crystal, case, observed, method, remark, result
polar orthorhombic Hf₀.₅Zr₀.₅O₂ (space group 29) with cation-site Ca at 3.12% and compensating O vacancies on 1.56% of the O sublattice, "(111) film at +2% biaxial strain, one quasi-random Zr16Hf15CaO63 cell", -, HSE06 on r²SCAN+rVV10 geometries, not checked against measurements, theoretical band gap (counting any defect levels) 5.10 eV
"layered hexagonal phase of AlN containing calcium at 4.17% and tantalum at 2.08% of the cation sites, constrained to stay flat", "stress-free, one quasi-random Al45Ca2TaN48 cell", -, r²SCAN+rVV10, the same calculation in HSE06 missed its lab check, theoretical band gap (counting any defect levels) 2.49 eV
O-deficient perovskite SrTiO₃ with 1 O-site vacancy and 2 O-site N per 8 f.u., "lowest arrangement found, stress-free, space group Pm", -, DD-PBE0 on r²SCAN+rVV10 geometries, not checked against measurements, theoretical band gap 2.68 eV
rhombohedral Al₄C₃, -, "band gap 2.3 eV (single crystal, optical absorption)", RPBE//rev-vdW-DF2, on a k-mesh that can miss the band edges, theoretical band gap 1.33 eV
polar orthorhombic (Pca21) Hf0.5Zr0.5O2 with Sc on 6.25% of the cation sites and compensating vacancies on 1.56% of the O sites, "(001) film at -3% biaxial strain, one quasi-random Hf15Zr15Sc2O63 cell, uniform polarization reversal with oxygen crossing the cation planes, through Pbcm", -, HSE06 on r²SCAN+rVV10 geometries, -, theoretical band gap (at the transition state) 5.28 eV
monoclinic (P21/c) HfO2 with Ta on 3.12% of the cation sites and N on 1.56% of the anion sites, "stress-free, one quasi-random Hf31TaO63N cell", -, HSE, not checked against measurements, theoretical band gap (counting any defect levels) 5.16 eV
wurtzite-structure Al₀.₆₇Sc₀.₃₃N with 16.7% of its cation sites occupied by La, "(0001) film at -1% biaxial strain, one quasi-random Al24Sc16La8N48 cell, uniform polarization reversal through the layered hexagonal structure", -, HSE06 on r²SCAN+rVV10 geometries, -, theoretical band gap (at the transition state) 2.30 eV
rutile TiO2 with 1 Ge for Ti in 8 formula units, "(110) film clamped to the lattice of MoO2, space group Cm", -, DD-PBE0 on r²SCAN+rVV10 geometries, not checked against measurements; for one orientation of the dopants, theoretical band gap 3.51 eV